Calculated properties

## rhombohedral Ga$_{2}$AlB$_{2}$P$_{5}$ (No. 160)
HSE06 results
computed energy gap: 1.47 eV

## orthorhombic W$_{2}$GeSi$_{3}$ (No. 38), (010) surface, 9.1 Å film
SevenNet-l3i5 (machine-learned potential) results
specific surface energy: 1.62 J/m^2

## Ni, (0001) slab, about 10 Å thick, with Cu for the outermost Ni
PBEsol results
electronic density of states near the Fermi level (within about 0.2 eV): 1.302 states/eV per atom
DOS spin polarization near E$_{F}$: -70.56 %
largest atomic spin magnetic moment: 0.652 Bohr magnetons

## Hf3TiSi2Ge2 (Fmmm)
PBE results
heat of formation: -0.45 eV atom⁻¹

## monoclinic In$_{3}$GaN$_{4}$ (No. 8), (010) surface, 6.9 Å film
PBEsol results
ionization potential (IP): 5.48 eV

## rhombohedral MgGeN$_{2}$ (No. 160), neutral nitrogen interstitial, 28-atom cell
HSE06 results
remark: doubtful
computed largest gap near E$_{F}$: 1.464 eV
experiment: MgGeN2 (Pna21): band gap 4.28 eV (film, optical transmittance)

## hexagonal close-packed Mg
LDA results
electronic density of states near the Fermi level (within about 0.4 eV): 0.338 states/eV per atom

## ilmenite-type LiNbO$_{3}$ (No. 148), neutral vacant niobium site, 40-atom cell
PBE results
remark: doubtful: the moment doesn't fit the electron count, so bands are partly filled on this k-mesh
computed largest gap near E$_{F}$: 2.529 eV
computed energy gap between occupied and unoccupied states: 0.000 eV
experiment: undoped LiNbO3 (R3c): optical gap 3.91 eV (UV absorption edge at an absorption coefficient of 20 cm-1)

## triclinic TaNbPN (No. 1)
PBEsol results
excess enthalpy over a mechanical mixture of Imm2 TaNbP$_{2}$ and Imm2 TaNbN$_{2}$: 352.5 meV/atom

## rhombohedral PtAgCu$_{3}$ (No. 160), (11-20) surface, 6.8 Å film
r²SCAN results
work function Φ: 4.43 eV

## triclinic TiTa$_{2}$NbC$_{4}$ (No. 2)
RPBE results
electronic density of states near the Fermi level (within about 0.4 eV): 0.327 states/eV per atom

## MnNi2Pd3Ge3 (Amm2)
SevenNet-0 (machine-learned potential) results
θ$_{D}$^el: 208.6 K

## monoclinic Ga$_{3}$AlN$_{4}$ (No. 8), neutral vacant aluminum site (site 1 of 2), 32-atom cell
PBE results
cell spin magnetic moment: 3.001 Bohr magnetons
largest atomic spin magnetic moment: 0.489 Bohr magnetons

## triclinic Fe$_{4}$Sb$_{3}$AsS$_{4}$ (No. 1)
r²SCAN results
computed energy gap: 0.80 eV

## cubic AuGe$_{2}$ (No. 225), (311) surface, 3.7 Å film
LDA results
electronic density of states near the Fermi level (within about 0.2 eV): 0.571 states/eV per atom

## PtPd2 (P-3m1), neutral Pd vacancy (next to 6 Pd and 6 Pt), 24-atom cell
PBE results
remark: doubtful
electronic density of states near the Fermi level (within about 0.4 eV): 1.552 states/eV per atom

## cubic AlB$_{3}$Sb$_{4}$ (No. 215)
MACE-MPA-0 (machine-learned potential) results
heat of formation: 0.34 eV atom⁻¹

## orthorhombic AlGaAsN (No. 25)
PBE results
cell volume per atom: 16.9 Å³ per atom

## tetragonal RuAl$_{2}$ (No. 139), (100) surface, 9.4 Å film
r²SCAN results
specific surface energy: 2.73 J/m^2

## orthorhombic Nb$_{2}$AsP (No. 44), (010) surface, 6.8 Å film
PBEsol results
electronic density of states near the Fermi level (within about 0.2 eV): 0.642 states/eV per atom

## orthorhombic In$_{3}$Ga$_{2}$P$_{4}$As (No. 44)
PET-OMAD-S+D3(BJ) (machine-learned potential) results
θ$_{D}$^el: 301.6 K

## rhombohedral InScCdO$_{4}$ (No. 160), nitrogen-for-oxygen substitution (next to 3 Sc), 1 in 16
PBEsol results
lattice parameter a: 3.471 Å
unit cell dimension c: 27.60 Å
⟨d$_{NN}$⟩ (dopant site, 3-fold coordination): 2.048 Å
atomic volume change ΔΩ/Ω$_{0}$: 0.702 %

## hexagonal LaYAuCuO$_{4}$ (No. 187), manganese-for-copper substitution, 1 in 6
PBEsol results
energy of substitution: 0.21 eV

## rhombohedral CsKPtCl$_{3}$Br$_{3}$ (No. 160), (11-20) surface, 7.5 Å film
PBEsol results
remark: doubtful: it includes the strain energy of another functional's geometry
specific surface energy: 0.10 J/m^2